* YWN2 [Pnma]: BEEF-vdW calculated E_gap 0.0 eV
* HfTi2Ru4Al [Pmmm]: MACE-MPA-0 (machine-learned potential) bulk modulus B0 216 GPa
* tetragonal strontium hafnate [I4/mcm], hafnium-site bismuth (BiHf), sublattice concentration 1/8: r²SCAN+rVV10 ΔE_sub 9.3 eV
* titanium monosilicide, (010) film, ~8 Å thick, outermost Ti replaced by Ta: r²SCAN+rVV10 average DOS within approximately ±0.2 eV of the Fermi level 0.646 states/eV per atom
* Ag5Sn [R32]: PET-MAD-S 1.6 (machine-learned potential) elastic stiffness constant C44 25.02 GPa, highest zone-center phonon frequency of the computed cell 156.2 cm⁻¹, Voigt-Reuss-Hill Poisson ratio ν_VRH 0.366, isotropic aggregate VP 3.439 km s⁻¹, vt (polycrystal) 1.579 km s⁻¹, elastic Debye temperature θD 201.0 K
* LiAgPb2Cl6 [R3], neutral antisite silver on the lead sublattice (AgPb) (site 1 of 2), supercell size: 40 atoms: HSE06 (remark: doubtful: the run may have ended in a false, metastable or unconverged electronic or spin state) calculated largest spacing between adjacent energy levels near the Fermi level 4.249 eV, calculated HOMO-LUMO energy gap ΔEHL 0.000 eV
* In3BN4 [P-43m], neutral vacancy on the boron sublattice (VB), 64-atom supercell, elemental reference states: PBEsol formation energy E_f 6.3 eV
* CoI2O6 [P21], N substituting for O (site 1 of 6), 1 in 24: r²SCAN+rVV10 calculated largest spacing between adjacent energy levels near the Fermi level 0.782 eV, calculated HOMO-LUMO energy gap ΔEHL 0.447 eV [experimental value: undoped CoI2O6 (P21): band gap = 3.7 eV (powder, optical absorption edge)]
* BaAg6P2 [P4/mmm], neutral vacancy on the phosphorus sublattice (VP), supercell size: 36 atoms: r2SCAN average outward relaxation of the first-neighbor shell around the defect -0.036 angstrom, maximum displacement of a host atom from its unrelaxed position 0.396 angstrom
* Ru2Si, (010) film, with a thickness of about 8 Å: PBEsol work function φ 4.9 eV
* Ga3AlSiO8 [Cm], P substituting for O (site 6 of 8), 1 in 16: PBEsol+SOC net magnetic moment of the simulation cell (spin only) 1 Bohr magnetons, max. atomic spin moment ms 0.326 Bohr magnetons, largest absolute orbital contribution to an atom's magnetic moment 0.003 Bohr magnetons
* PdZnF6 [R-3], (11-20)-oriented surface, 10.0 Å slab: r2SCAN average nearest-neighbor distance 1.912 angstrom, geometric slab thickness excluding atomic radii 9.623 angstrom, shortest interatomic distance 1.870 angstrom
* Cu2In2SiS6 [Cc], neutral Cu vacancy (site 2 of 2), 44-atom cell: DD-r²SCANH (remark: doubtful: a hybrid seldom loses a moment, so this one has probably kept a false state from its start) calculated HOMO-LUMO energy gap ΔEHL 0.000 eV, net magnetic moment of the simulation cell (spin only) 0.000 Bohr magnetons, max. atomic spin moment ms 0.119 Bohr magnetons
* MoNi14Ge [P4/mmm], neutral vacancy on the nickel sublattice (VNi) (site 4 of 5), supercell size: 32 atoms: r2SCAN average DOS within approximately ±0.4 eV of the Fermi level 0.980 states/eV per atom, near-EF spin polarization -46.77 %, net magnetic moment of the simulation cell (spin only) 11.29 Bohr magnetons, max. atomic spin moment ms 0.900 Bohr magnetons
* W5Al2C3 [R-3m], tungsten-site rhenium (ReW) (site 3 of 3), sublattice concentration 1/20: rev-vdW-DF2 (remark: doubtful: the cells may differ in a second way, such as a distortion that only some of them made, so their differences needn't come from the stated change) average DOS within approximately ±0.4 eV of the Fermi level 0.586 states/eV per atom
* CdHg5Te6 [P1], neutral hydrogen interstitial defect (H_{i}), supercell size: 24 atoms: HSE06 calculated HOMO-LUMO energy gap ΔEHL 0.000 eV
* Mg3Pt3Zn2 [P63/mcm], zinc-site gallium (GaZn), sublattice concentration 1/8: LDA average DOS within approximately ±0.4 eV of the Fermi level 0.372 states/eV per atom
* TiCoNiCu [P4mm], (110)-oriented surface, 8.4 Å slab: mBEEF (remark: doubtful: it includes the strain energy of another functional's geometry) surface formation energy 1.9 J m⁻²
* Zn8S6TeSe [Pm]: LDA hole effective mass mh* harmonically averaged over directions 0.300 m_e
* Hf2Zr2SSe7 [P3m1], neutral interstitial hafnium (Hf_{i}), 48-atom supercell, elemental reference states: TM (remark: doubtful: it includes the strain energy of another functional's geometry) formation energy E_f -0.9 eV
* ordered Sr0.5Ca2.5Zn2 [P4/mmm], (101)-oriented surface, 10.8 Å slab: BEEF-vdW work function φ 3.2 eV
* Ga4Al2PSb2As3 [P1]: r2SCAN electron effective mass m* 0.10 m_e
* CrFe2Al [P4/mmm], (110) surface, 7.8 Å film: r2SCAN (remark: doubtful) magnetic moment per atom 0.7 μ_B/atom
* PdGeS3 [C2/m]: mBJ calculated largest spacing between adjacent energy levels near the Fermi level 1.611 eV, calculated HOMO-LUMO energy gap ΔEHL 1.611 eV
* vanadium monoxide [P4/nmm]: r²SCAN+D3(BJ)-ATM average DOS within approximately ±0.4 eV of the Fermi level 0.666 states/eV per atom
* RhMn3Se8 [P-3m1]: r2SCAN magnetic moment per atom 0.7 μ_B/atom
* Ag4CuIn [Amm2], (010)-oriented surface, 4.4 Å slab: PET-MAD-S 1.6 (machine-learned potential) surface formation energy 1.0 J m⁻²
* Nb6InGa [Pm-3]: WC formation energy from the elements -0.1 eV/atom
* Al4C2SSe [I-4], selenium-site antimony (SbSe), sublattice concentration 1/8: PBEsol net magnetic moment of the simulation cell (spin only) 1 Bohr magnetons, max. atomic spin moment ms 0.215 Bohr magnetons
* MgTi [P4/nmm], (101) surface, 10.9 Å film: LDA (remark: doubtful: it includes the strain energy of another functional's geometry) surface formation energy 1.4 J m⁻²
* ordered V3W0.5Mo0.5 [Amm2], molybdenum-site iron (Fe_{Mo}), sublattice concentration 1/4: PBEsol ΔE_sub -0.3 eV
* Ti2TaRu6Al3 [P-3m1], neutral vacancy on the aluminum sublattice (VAl) (site 1 of 2), 36-atom supercell, elemental reference states: PET-OMAD-S (machine-learned potential) formation energy E_f 5.1 eV